Calculated properties

Hf1 S1 Se1 (R3m, rhombohedral), +2% uniaxial strain along [1-100] / PET-MAD-S 1.6 (machine-learned potential) / strain energy: 2.100 meV atom⁻¹ / uniaxial stress σ (positive in tension): 1.421 GPa
Cs2 O3 Pb1 (Cmcm, orthorhombic) / PBEsol / enthalpy of formation: -1.26 eV/atom
antifluorite Li2O, at 1.5 GPa / GW (G0W0@PBEsol) / calculated band gap E_g: 7.41 eV; vs measured: Li2O (Fm-3m) at ambient pressure: band gap = 8.0 eV
Ge2 Ni3 Pt1 Si2 (Pm, monoclinic), -4.5% uniaxial strain along [001] / PBE / V/N: 13.6 Å³/atom
BaSrTi2O6 (P4mm) / r2SCAN / conduction-band effective mass: 0.63 m_0
Al1 As2 Y1 (P4/mmm, tetragonal), on the lattice of ScAlAs2 / r²SCAN+rVV10 / calculated band gap E_g: 0.00 eV
Ge1 Si4 Sn1 (Cm, monoclinic), +1.6% uniaxial strain along [100] / GFN1-xTB (tight binding) / strain energy: 2.250 meV atom⁻¹ / uniaxial stress σ (positive in tension): 1.738 GPa
A-site-ordered perovskite BaLaCo2O6 (P4/mmm), +1.5% shear strain between [001] and [110] / PBE / average distance from each atom to its closest neighbor: 2.088 Å / shortest center-to-vertex distance in the Ba coordination polyhedron: 2.770 Å / distance from Ba to its farthest first-shell neighbor: 2.861 Å
Bi3 Br3 Sb4 (C2/m, monoclinic), at 4 GPa / PBE / distance from Bi to its farthest first-shell neighbor: 3.136 Å / relative change in volume ΔV/V_0: -14.05 %
ordered NaCl0.5I0.5 (R-3m, rhombohedral), on the lattice of Ag2ClI / PBEsol / calculated smallest direct gap: 3.161 eV
GeTiO4 (Cmmm), on the lattice of GeSiO4 / mBJ / calculated band gap E_g: 2.74 eV
Al3 In1 O8 Zn2 (Cm, monoclinic), -4.5% biaxial strain in the (100) plane / PBE+D3(BJ) / conduction-band effective mass: 0.31 m_0
HgSnN2 (P-6m2) / LDA (remark: doubtful) / Fermi-level density of states: 0.342 states/eV per atom
SnSi3O8 (P2/m) / PBEsol / a-axis lattice constant: 4.310 Å / b: 2.817 Å / lattice parameter c: 8.775 Å / density ρ: 5.160 g/cm³ / average distance from each atom to its closest neighbor: 1.812 Å / lattice angle β of the conventional cell: 90.30 deg
Li3SrAlTe4 (P-43m), +1% biaxial strain in the (001) plane / HSEsol / calculated band gap E_g: 2.08 eV
Ag5 Cl2 P1 S4 (Amm2, orthorhombic) / revPBE / conduction-band effective mass: 0.24 m_0
Sc3BN4 (Pm), at 9 GPa / PBEsol / hole eff. mass (directional harmonic avg.): 1.074 m_0
ordered RbCl0.75Br0.25 (Pmmm, orthorhombic) / LDA / density ρ: 3.877 g/cm³ / average distance from each atom to its closest neighbor: 3.286 Å / a-axis lattice constant: 3.840 Å / b: 5.437 Å / lattice parameter c: 10.84 Å / first-shell ⟨d⟩ at the Rb site: 3.465 Å
fluorite TiO2 (Fm-3m), at 6 GPa / HSE06 / calculated smallest direct gap: 3.401 eV; vs measured: TiO2 (anatase, I41/amd) at ambient pressure: smallest direct gap = 3.5 eV
ordered ZrSe1.5Te0.5 (Cm, monoclinic), -1% biaxial strain in the (100) plane / r²SCAN+D3(BJ) (remark: doubtful) / electronic density of states near the Fermi level (within about 0.2 eV): 0.053 states/eV per atom
Al2 As3 Ga3 In1 N3 (P31m, trigonal) / LDA / enthalpy of formation: -0.44 eV/atom
C2 Ta1 W1 (P-3m1, trigonal) / SevenNet-l3i5 (machine-learned potential) / V/N: 11.4 Å³/atom
La1 Mn1 O3 (Pm-3m, cubic), at 3 GPa / PBE / electronic density of states near the Fermi level (within about 0.2 eV): 0.232 states/eV per atom / spin polarisation of the electronic states near the Fermi level: -24.89 % / largest local spin magnetic moment μ_spin: 2.949 Bohr magnetons; vs measured: La1 Mn1 O3 (Pnma) at ambient pressure: ordered moment = 3.7 μB (for Mn)
O9 Pb3 Ti2 Zr1 (Pmm2, orthorhombic), +3% biaxial strain in the (010) plane, other dimensions held / LDA / hole eff. mass (directional harmonic avg.): 0.524 m_0 / strain energy: 16.51 meV atom⁻¹ / average in-plane stress (tensile positive): 6.674 GPa